Calculated properties

Q: What does r2SCAN give for the (11-20) surface of Hf3Ta2Si3B (P63/mcm)?
A: The work function φ is 4.33 eV.

Task: estimate the a thermal average over PBEsol's bands (fitted to HSE06's) result for mercury zinc beryllium selenide (HgZn2BeSe4) (I-4) (carriers: electrons).
Answer: HSE06 conductivity effective mass of electrons 0.151 mₑ

Q: What does r2SCAN give for GeIn7O12 (R-3)?
A: The volume per atom is 12.8 Å^3/atom.

Q: What does r²SCAN+rVV10 give for scandium tantalum sulfide (ScTa2S6) (C2/m)?
A: The volume per atom is 20.6 Å^3/atom.

Q: What does r2SCAN give for vanadium iridium silicide (V6IrSi) (P-4m2)?
A: The net spin moment is 0.00 Bohr magnetons per atom.

Q: What does r²SCAN+rVV10 give for Bi(IO3)(SO4) (bismuth iodate sulfate) (P2_1/c)?
A: The highest Γ-point phonon frequency without LO–TO splitting is 1179 1/cm, the Raman scattering efficiency of the strongest peak in the 700–1400 cm⁻¹ range is 619.1 10⁻⁹ per cm and steradian, the integrated intensity of the strongest Raman peak between 700 and 1400 cm⁻¹ relative to the whole spectrum is 20 % and the differential Raman cross-section per unit volume summed over all non-LO lines between 700 and 1400 cm⁻¹ is 1362.8 10⁻⁹ per cm and steradian.

Q: What does r2SCAN give for scandium niobium boride (ScNbB4) (Immm)?
A: The theoretical density is 5.30 g cm⁻³, the energy relative to competing phases is 16 meV per atom, the cohesion energy is 6.83 eV per atom and the electronic density of states at the Fermi level N(EF) is 0.13 per eV per atom.

Task: estimate the HSE06 result for HKMnTe (Cmcm).
Answer: computed band gap Eg 2.18 eV

Task: estimate the r2SCAN result for GaGeNdO6Sr (P-1).
Answer: shear modulus μ 90.2 GPa and Young's modulus E 234 GPa

Task: estimate the rev-vdW-DF2 result for indium tantalum molybdenum selenide (In4Ta4MoSe10) (Amm2).
Answer: formation energy -0.65 eV per atom

Task: estimate the r2SCAN result for protactinium nickel carbide (PaNiC2) (P4/nmm).
Answer: shear modulus μ 132.2 GPa

Task: estimate the r2SCAN result for cobalt indium phosphide (Co2InP) (Pmmn) (spin-orbit: if heavy).
Answer: lowest principal value of ρe-ph at 300 K from r2SCAN with any correction for spin-orbit interaction 9.04 μΩ-cm, resistivity anisotropy ρ_max/ρ_min (r2SCAN, with any spin-orbit correction) 2.20, phonon-limited resistivity at 77 K from the Ziman formula (r2SCAN, including any spin-orbit correction) 1.83 μΩ-cm, d ln ρe-ph/dT at T = 300 K (r2SCAN, SOC-corrected where applicable) 0.375 % per K, r2SCAN Drude scattering time τ of electrons at 300 K, including any SOC correction 18.4 fs and plasma frequency ωp (r²SCAN, with any spin-orbit correction) 4.60 eV

Q: What does phonons at Γ and the response to a field (r²SCAN+rVV10) give for mercury selenide (Hg2Se5) (C2) (temperature: 600, bands: hse06, carriers: electrons, doping: 19)?
A: The static relative permittivity supplied to AMSET is 15.5 and the effective polar phonon energy is 11 meV.

Q: What does isotropic Eliashberg theory in r²SCAN give for ordered Hf0.25Zr0.75N (Pm-3m)?
A: The isotropic Migdal–Eliashberg critical temperature is 13.1 K.

Task: estimate the anisotropic Eliashberg theory in r²SCAN result for GaGePt3SiTi3 (Cm).
Answer: Tc (anisotropic Eliashberg, r2SCAN) 0.0 K

Task: estimate the HSE06 result for potassium silver oxide (K3AgO) (Pm-3m).
Answer: computed smallest direct gap 1.48 eV

Q: What does Boltzmann equation in PET-MAD, on a structure that the potential relaxed and DFT didn't give for titanium tin oxide (TiSn2O6) (P4_2/mnm) (temperature: 300)?
A: The relative coherence contribution to the lattice thermal conductivity at 300 K (BTE, machine-learned potential) is 2.00 %, the Γ_4ph/Γ_total of heat-carrying modes (300 K, BTE, ML potential) is 4.0 %, the phonon MFP at 50% of cumulative κL at 300 K from the Boltzmann transport equation with an MLIP is 53.3 nm, the lattice thermal conductivity along the a axis at 300 K from the Boltzmann transport equation with a machine learning interatomic potential is 18.58 W/m·K, the κL along b at 300 K (BTE, MLIP) is 18.58 W/m·K and the MLIP-based BTE lattice thermal conductivity along c at 300 K is 19.82 W/m·K.

Task: estimate the r2SCAN result for titanium tungsten silicide (TiWSi4) (P4/mmm).
Answer: net spin moment 0.00 Bohr magnetons per atom

Q: What does r²SCAN, from the optical spectrum give for yttrium hafnium nitride (YHfN2) (Fd-3m)?
A: The Drude plasma frequency is 5.73 eV.

Q: What does r2SCAN give for Al2O3 (aluminium oxide) (R-3) (temperature: 300)?
A: The r2SCAN Boltzmann-transport lattice thermal conductivity κl along the best-conducting direction at 300 K is 12.28 W/m·K, the mean κ_lat at 300 K with no phonon–isotope scattering (r2SCAN phonon BTE) is 12.04 W/m·K, the four-phonon (4ph) share of scattering among the phonons responsible for heat transport at 300 K from the Peierls–Boltzmann equation in r2SCAN is 5.3 %, the phonon mean free path at which the normalized cumulative κL reaches 0.5 (BTE with r2SCAN, T = 300 K) is 44.1 nm, the BTE-calculated LTC along the a axis at 300 K using r2SCAN is 12.28 W/m·K and the lattice contribution to the thermal conductivity along b at 300 K (Boltzmann transport, r2SCAN meta-GGA) is 12.28 W/m·K.
In the lab, Al2O3 (R-3c) shows a thermal conductivity of 37.7 W/(m K) (in the basal plane, 295 K, lock-in micro-thermography).

Task: estimate the r²SCAN+rVV10 result for a (01-12)-oriented surface of cobalt aluminum rhodium sulfide (Co2AlRh3S8) (R-3m) (remark: may be polar).
Answer: surface formation energy 1.13 J m-2

Task: estimate the HSE06 result for Ga6S17Se6Te5W11 (P3).
Answer: computed smallest direct gap 1.01 eV

Task: estimate the r2SCAN result for Dy4Mg2ZrSiO12 (P-1).
Answer: theoretical density 7.41 g cm⁻³ and energy relative to competing phases 81 meV per atom

Task: estimate the r2SCAN result for CdGeAs2 (cadmium germanium arsenide) (Pna2_1).
Answer: electronic dielectric permittivity εel (r2SCAN meta-GGA) 13.19
Measurements on CdGeAs2 (amorphous) find an electronic permittivity of 14.3.

Task: estimate the r2SCAN result for AgCoNiO4Pd (P2/m).
Answer: volume per atom 10.8 Å^3/atom

Task: estimate the r2SCAN result for AgGaSTe (Cc) (temperature: 300).
Answer: c-axis lattice thermal conductivity at 300 K from the Boltzmann transport equation with r2SCAN 1.28 W/m·K

Q: What does r²SCAN+rVV10 give for AsMo2Te4 (P-3m1)?
A: The shear modulus μ is 28 GPa and the Young's modulus E is 68 GPa.

Q: What does r2SCAN give for the (001) surface of HgZnGeS4 (I-4) (another cut)?
A: The surface formation energy is 0.50 J m-2.

Task: estimate the Boltzmann equation in r²SCAN, with As's mass set to 28.1 result for InSiAsO6 (P2/m) (temperature: 300, mass of: As, mass: 28.1).
Answer: κl,avg (300 K, BTE, r2SCAN, mass of one element modified) 20.22 W/m·K, largest principal value of the r2SCAN BTE lattice thermal conductivity tensor at 300 K with the mass of one element artificially altered 23.81 W/m·K, r2SCAN BTE phonon thermal conductivity κph in the direction of poorest heat conduction at 300 K, with one element assigned a different mass 16.70 W/m·K, ratio of maximum to minimum directional lattice thermal conductivity at 300 K from the Boltzmann transport equation with r2SCAN and an altered atomic mass for one element 1.43, isotopically pure average lattice thermal conductivity at 300 K (r2SCAN, BTE, one element's mass changed) 20.29 W/m·K and average phonon linewidth-to-frequency ratio at 300 K from the r2SCAN Boltzmann transport equation with the mass of one element modified 0.77 %

Q: What does r2SCAN give for a (11-1)-oriented surface of strontium palladium antimonide (Sr2Pd9Sb3) (C2/c)?
A: The surface formation energy is 1.03 J m-2.

Q: What does HSE06 give for gallium tin oxide (Ga4SnO7) (Pmn2_1)?
A: The computed band gap Eg is 3.89 eV.

Q: What does PBEsol give for potassium zinc titanium selenide (K2ZnTiSe4) (I-42m)?
A: The computed smallest direct gap is 1.70 eV.